Simulation summary

(110) elpasolite-type Cs2NaAlF6 surface, 6.1 Å film | DFT-HSE06 | calculated smallest direct gap: 6.938 eV
AgZnGaTe3 (Cm, No. 8) | HSE12 | calculated smallest direct gap: 1.179 eV
(010) Bi4SeTe5 surface (C2/m, No. 12), 6.5 Å film | HSE12 (remark: doubtful: the gap is so narrow that the bands may be crossed or inverted) | calculated smallest direct gap: 0.433 eV
(010) Sr4SbBr5 surface (C2/m, No. 12), 9.2 Å film | DFT-HSE06 | calculated smallest direct gap: 1.693 eV
(010) LaO2 surface (Amm2, No. 38), 7.4 Å film | TM | calculated smallest direct gap: 1.755 eV
CsCaInBr6 (P312, No. 149) | DFT-HSE06 | calculated smallest direct gap: 4.116 eV
(11-20) Ba2TlPCl2 surface (P-6m2, No. 187), 8.9 Å film | PBE0@PBE | calculated smallest direct gap: 1.904 eV
(11-20) PdZnF6 surface (R-3, No. 148), 10.0 Å film | HISS | calculated smallest direct gap: 3.928 eV
(010) Bi2S2Se surface (Immm, No. 71), 5.5 Å film | DFT (LDA) | calculated smallest direct gap: 1.275 eV
Cd4HgTe5 (I-4m2) | DFT-HSE06 | calculated smallest direct gap: 1.125 eV [measured: Cd4HgTe5 (alloy, F-43m): band gap = 1.05 eV (300 K, optical transmission)]
Cu2ZnI4 (I-42m, No. 121) | MS-PBEl | calculated smallest direct gap: 1.902 eV [measured: Cu2ZnI4 (I-42m): band gap = 3.1 eV (film, optical absorption)]
Pb2CdO2I2 (C2/m, No. 12), 2D form, 1 layer | DFT-HSE06 | calculated smallest direct gap: 3.445 eV
(001) TlI3 surface (Pnma, No. 62), 19.1 Å film | HSE12 | calculated smallest direct gap: 2.991 eV
(11-20) Sr3Bi2 surface (P-3m1, No. 164), 11.2 Å film | DFT-HSE06 | calculated smallest direct gap: 0.557 eV
NaLiZnTe2 (P3m1, No. 156) | DFT-HSE06 | calculated smallest direct gap: 1.771 eV | directionally averaged hole effective mass (harmonic mean): 0.445 m_0
ZnO (R3m), (11-20) surface, 6.4 Å film | DFT-r2SCAN | calculated smallest direct gap: 1.823 eV [measured: bulk ZnO (hexagonal, P63mc): band gap = 3.3 eV]